Simulation summary

Calculations on Au5Sn [R32] (+1.5% uniaxial strain along [0001], other dimensions held) with PBEsol (remark: without LO-TO splitting) yield a highest optical phonon frequency at Γ of 132 1/cm.
With PBEsol, we obtain for La4Pt4Bi3Sb [Imm2] (remark: without LO-TO splitting) a highest optical phonon frequency at Γ of 194 1/cm.
With PBEsol, we obtain for antiperovskite Ca3SnO [Pm-3m, No. 221] (remark: without LO-TO splitting) a highest optical phonon frequency at Γ of 295 1/cm.
With PET-OMAD-S (machine-learned potential), we obtain for Pd4Se [P-421c, No. 114] (ε = +3.6% along [001], all other strain components zero) (remark: without LO-TO splitting) a highest optical phonon frequency at Γ of 217 1/cm.
With PBEsol, we obtain for CsKIn2Pb2 [P4mm, No. 99] ([100], [001] shear strain component = +3.38%) (remark: without LO-TO splitting) a highest optical phonon frequency at Γ of 126 1/cm.
With PBEsol, we obtain for HgZnSn2Sb4 [I-4, No. 82] (remark: without LO-TO splitting) a highest optical phonon frequency at Γ of 188 1/cm.
Calculations on delafossite PdCoO2 [R-3m, No. 166] (+1.2% biaxial strain parallel to (0001)) with vdW-DF2 (remark: without LO-TO splitting) yield a highest optical phonon frequency at Γ of 620 1/cm. When unstrained PdCoO2 (delafossite, R-3m) is measured, the highest zone-centre phonon is 730 cm⁻¹ (single crystal).
With r2SCAN+rVV10, we obtain for Mo2SSe2Te [P3m1, No. 156] (fixed Sn2SSe2Te cell) (remark: without LO-TO splitting) a highest optical phonon frequency at Γ of 230 1/cm.